{"formula": "C₂₀H₈N₂S₄", "sg": "P2₁/c", "case": "at p = 1 GPa", "xc": "r²SCAN+D3(BJ)", "mean atomic volume [A^3/atom]": 11, "experiment": "C20H8N2S4 (P21/c) at ambient pressure: volume 11.75 Å³/atom (173 K, diffraction)"}
{"formula": "2H-Si", "case": "shear strain of +0.75% between the [112̄0] and [0001] directions", "xc": "HSE06 hybrid DFT", "theoretical energy gap [eV]": 1.0, "experiment": "unstrained Si (4-layer polytype, P63/mmc): band gap 1.2 eV (optical transmission)"}
{"formula": "MgCr₄Mo", "sg": "F4̄3m", "xc": "HSE06 hybrid DFT", "remark": "without LO-TO splitting", "highest Γ-point phonon frequency [cm⁻¹]": 376}
{"formula": "face-centered cubic Zr", "xc": "HSE06 hybrid DFT", "incompressibility [GPa]": 89, "experiment": "Zr (hcp, P63/mmc): bulk modulus 94.9 GPa"}
{"formula": "MoTi₂ZrN₄", "sg": "R3m", "xc": "DFT (PBEsol)", "mean atomic volume [A^3/atom]": 10}
{"formula": "beta-O", "xc": "r2SCAN meta-GGA", "maximum local spin moment [μB]": 0.653}
{"formula": "C₁₀H₅F₅Fe", "sg": "P2₁/m", "case": "at p = 2 GPa", "xc": "r²SCAN+D3(BJ)", "theoretical energy gap [eV]": 3.3}
{"formula": "Sn₂Os₃Nb₂", "sg": "R3m", "case": "-3% strain along [0001], no Poisson relaxation", "xc": "r2SCAN meta-GGA", "photon energy at which the absorption coefficient reaches 10 μm⁻¹ [eV]": 1.401, "optical reflectivity at a wavelength of 589 nm [%]": 54.77, "index of refraction n for 589 nm light": 5.778, "k (589 nm)": 2.270, "index of refraction n for 193 nm light": 1.637, "k (193 nm)": 2.619}
{"formula": "IrRh7", "sg": "Fm-3m", "xc": "LDA+SOC", "theoretical energy gap [eV]": 0.0}
{"formula": "Nb4W2PtCu", "sg": "R-3m", "xc": "r2SCAN meta-GGA", "c33 [GPa]": 339.0, "c44 [GPa]": 48.03, "Poisson's ratio from the Hill-averaged bulk and shear moduli": 0.375, "aggregate compressional wave velocity VP [km/s]": 4.892, "isotropic aggregate VS [km/s]": 2.189, "θD from elastic constants [K]": 289.0}
{"formula": "AlGaTeSSe", "sg": "Pc", "case": "+2.25% shear strain between [100] and [010]", "xc": "r2SCAN meta-GGA", "mean NN distance [Å]": 2.380, "shortest Al nearest-neighbour distance [Å]": 2.270, "largest Al–ligand distance in the first coordination shell [Å]": 2.669}
{"formula": "VHfF₆", "sg": "Fm3̄m", "xc": "PET-OMat-S (machine-learned potential)", "incompressibility [GPa]": 74}
{"formula": "C₂₈H₁₄Cl₂N₄", "sg": "P1̄", "case": "+1.5% (001) biaxial strain", "xc": "r²SCAN+D3(BJ)", "strain energy [meV per atom]": 0.258, "average in-plane stress (tensile positive) [GPa]": 0.248}
{"formula": "CrPt6Au", "sg": "P4/mmm", "case": "spins ferromagnetic", "xc": "WC", "theoretical energy gap [eV]": 0.0}
{"formula": "Ag2UF6", "sg": "P-62m", "xc": "DFT (PBEsol)", "formation energy [eV per atom]": -2.3}
{"formula": "AlBiLa₂O₆", "sg": "I4/m", "xc": "DFT (PBEsol)", "theoretical minimum direct energy gap [eV]": 2.537}
{"formula": "RhCs₃F₆", "sg": "R3̄", "xc": "DFT (PBEsol)", "relative total energy (C2/m phase taken as zero) [meV per atom]": 0.14}
{"formula": "Ga6Al2Se5S3", "sg": "P3m1", "case": "at 1 GPa", "xc": "HSE06+D3", "ΔV/V [%]": -3.947}
{"formula": "ordered TiS₁.₂₅Te₀.₇₅", "sg": "Pm", "xc": "PET-MAD-S 1.6 (machine-learned potential)", "remark": "doubtful: it includes the strain energy of another functional's geometry", "formation energy [eV per atom]": -1.3}
{"formula": "CoTi₄Zr", "sg": "P4/mmm", "xc": "r²SCAN+rVV10", "magnetization M [μB per atom]": 0.1}
{"formula": "AgCu₃", "sg": "Pmm2", "xc": "EAM (force field)", "Hill shear modulus [GPa]": 20.71, "VRH Young's modulus [GPa]": 58.58, "Poisson's ratio from the Hill-averaged bulk and shear moduli": 0.414, "aggregate compressional wave velocity VP [km/s]": 3.941, "isotropic aggregate VS [km/s]": 1.506, "θD from elastic constants [K]": 213.2}
{"formula": "Pt₆TiY", "sg": "P4/mmm", "case": "shear strain of +3.38% between the [110] and [001] directions", "xc": "MACE-MPA-0 (machine-learned potential)", "strain energy [meV per atom]": 5.972, "shear stress [GPa]": 3.412}
{"formula": "Co₄FeCr₃", "sg": "I4/mmm", "case": "+1.5% (001) biaxial strain", "xc": "DFT (PBEsol)", "remark": "doubtful", "length of lattice vector a [Å]": 3.512, "length of lattice vector c [Å]": 13.72, "D_calc [g/cm^3]": 8.780, "mean NN distance [Å]": 2.449, "shortest Cr nearest-neighbour distance [Å]": 2.448, "largest Cr–ligand distance in the first coordination shell [Å]": 2.484}
{"formula": "ZrYSbO₆", "sg": "P312", "xc": "TASK", "remark": "doubtful", "direction-averaged hole mass mh (harmonic mean) [m₀]": 3.003}